PBEsol gives ordered Sn₀.₅Ge₃.₅C (space group I-4m2) ((100) in-plane biaxial strain of -1%) a strain energy per atom of 2.159 meV/atom and a mean biaxial stress (tension positive) of -1.700 GPa.
MACE-MPA-0 (machine-learned potential) gives LaHgSbO (space group P4/nmm) an E_f of -1.6 eV atom⁻¹.
PBEsol predicts that Ag2ScGaSe4 (space group I-4) has an elastic modulus C33 of 72.65 GPa, an elastic modulus C44 of 12.49 GPa, a Poisson's ratio (Hill) of 0.413, a longitudinal wave velocity of the polycrystalline aggregate of 3.710 km s⁻¹, a polycrystalline transverse sound velocity of 1.427 km s⁻¹ and an elastic-constant Debye temperature TD of 163.8 K.
PET-OMat-S+D3(BJ) (machine-learned potential) gives BClBrI (space group P21/m) (at 1 GPa) (remark: without LO-TO splitting) a highest Γ-point phonon frequency of 874 cm-1.
PBEsol predicts that Al6P3AsSb2 (space group P3m1) has an elastic modulus C44 of 28.25 GPa, a Poisson's ratio (Hill) of 0.289, a Vickers hardness predicted by an empirical model of 5.121 GPa, a longitudinal wave velocity of the polycrystalline aggregate of 5.832 km s⁻¹, a polycrystalline transverse sound velocity of 3.177 km s⁻¹ and an elastic-constant Debye temperature TD of 367.8 K.
PBEsol gives zinc scandium aluminum oxide (Zn₂ScAl₃O₈) (space group R-3m) a lowest q = 0 optical phonon frequency ν_opt (minus sign if imaginary) of 167.0 cm-1, a mean high-frequency relative permittivity of 3.809, a long-wavelength refractive index n∞ averaged over polarisation directions of 1.952 and a ne − no of 0.073.
GAM gives SiGe4C (space group P3m1) a volume of 20 Å³/atom.
HSE06+D3 gives 1T-SnSe2 (space group P-3m1) (+3.38% shear strain between [11-20] and [0001]) (remark: without LO-TO splitting) a highest Γ-point phonon frequency of 259 cm-1.
r2SCAN+D4 predicts that SrMg₂TeO₆ (space group R-3) (under 7.5 GPa pressure) has a static dielectric constant ε0 of 11.
SCAN+rVV10 predicts that Ag3AuS2 (space group R-3m) has a volume of 25 Å³/atom. In the lab, Ag3AuS2 (P4132) shows a volume of 19.13 Å³/atom (diffraction).
HSE06 gives PbHgSeTe (space group Cm) a hole effective mass (harmonic mean over directions) of 0.240 m0.
HSE06 gives intermetallic Hf₂RuAl₃ (space group R-3m) (remark: without LO-TO splitting) a highest Γ-point phonon frequency of 476 cm-1.